Computed values

rev-vdW-DF2 gives Pb2Si3C3Sn2 in R3m (on the lattice of Ge2Si3C3Sn2) a mean NN distance of 2.131 Å and an average distance from the Pb site to its first coordination shell of 2.794 Å.
rev-vdW-DF2 predicts that ordered GeS0.25Se0.5Te0.25 in Pm has a hole eff. mass (directional harmonic avg.) of 0.538 m₀.
LDA predicts that CoNiGe2 in P2_1 (at the lattice parameters of CoPdGe2) has an electronic DOS in a window of about ±0.2 eV centered on the Fermi energy of 0.547 states/eV per atom.
MACE-MPA-0 (machine-learned potential) gives BaAl2TiO6 in P4/mmm an elastic stiffness constant C44 of 64.66 GPa, a ν (Hill average) of 0.295, an aggregate compressional wave velocity VP of 7.312 km/s, a transverse sound velocity vt of the polycrystalline aggregate of 3.940 km/s and a Debye temperature from elastic constants of 595.2 K.
r2SCAN gives GeZrSi2O8 in I-4m2 a computed band gap Eg of 2.17 eV.
LDA predicts that Li2CuO2 in C2/m has a ρ of 3.929 g/cm3, a mean NN distance of 1.865 Å, a lattice parameter a of 4.701 Å, a cell parameter along the b axis of 8.535 Å, a cell parameter along the c axis of 4.720 Å and a β (conventional cell) of 102.4 °. In the lab, Li2CuO2 (Immm) shows a density of 3.68 g/cm³ (single crystal, X-ray diffraction).
PBEsol gives Pt3Cd in Pm-3m (remark: doubtful) a ρ of 18.41 g/cm3.
PBEsol predicts that InCuO in P4_322 (at 1.5 gigapascals) has a V/N of 17.3 A^3/atom.
PBE predicts that Sn2ScIn in Fm-3m has a minimum optical phonon frequency ω_min at the Γ point (imaginary modes negative) of 66.15 cm⁻¹.
MACE-MPA-0+D3(BJ) (machine-learned potential) predicts that Ce2CdSnO6 in R3 has a bulk modulus of 81 GPa.
r2SCAN gives Ni3Si in Pm-3m (at the lattice parameters of Ni3Ge) a bulk modulus of 176 GPa.
r2SCAN predicts that rhombohedral BiFeO3 (at 2.5 gigapascals) has a minimum optical phonon frequency ω_min at the Γ point (imaginary modes negative) of 86.28 cm⁻¹.
HSE06 predicts that ordered Ta0.5Nb0.5N in P4/mmm has a computed band gap Eg of 0.00 eV.
SCAN gives Ti3Pd3GeSi2 in P-62m (-2.4% biaxial strain in the (0001) plane) an electronic DOS in a window of about ±0.2 eV centered on the Fermi energy of 0.513 states/eV per atom.
PBEsol predicts that GePbCSn in R3m has a ρ of 7.656 g/cm3, a mean NN distance of 2.422 Å, a lattice parameter a of 3.584 Å, a cell parameter along the c axis of 48.03 Å and an average distance from the Pb site to its first coordination shell of 2.267 Å.
HSE06 gives CuAu-I In0.5Al0.5As a computed direct gap Eg,dir of 1.386 eV.
PBE gives L12 Ni3Fe (+2% (001) biaxial strain, out-of-plane dimension fixed) a computed band gap Eg of 0.00 eV.
PBE0 predicts that Ti4PdPt3Ge4 in P-43m has a computed direct gap Eg,dir of 2.087 eV.
HSE06@PBE gives α-quartz GeO2 in P3_221 ((0001) plane strained biaxially by +3%) a computed direct gap Eg,dir of 5.315 eV. As measured, unstrained GeO2 (hexagonal, quartz type, P3121) has a band gap of 6.6 eV.
r2SCAN predicts that Bi2FeAlO6 in R3 (+3% (0001) biaxial strain, out-of-plane dimension fixed) (remark: not the ground state) has a computed band gap Eg of 1.71 eV.
PBEsol gives SnSi2CGe2 in P3m1 a V/N of 19.4 A^3/atom.
r2SCAN+rVV10 predicts that 1T-NbSe2 ((0001) plane strained biaxially by -1.5%) has an electronic DOS in a window of about ±0.2 eV centered on the Fermi energy of 0.546 states/eV per atom, an average Fermi velocity of 5.013 10⁵ m/s, a strain energy of 5.024 meV atom⁻¹ and a half-trace of the in-plane stress tensor (compression negative) of -2.341 GPa.
LDA predicts that rock-salt CaSe (under +3.38% shear between [001] and [110]) has a computed direct gap Eg,dir of 2.802 eV. In the lab, unstrained CaSe (Fm-3m) shows a smallest direct gap of 4.9 eV.
LDA gives Fe3Ni5 in Pmm2 ((001) plane strained biaxially by -0.5%) a net magnetic moment μ of 1.35 Bohr magnetons per atom.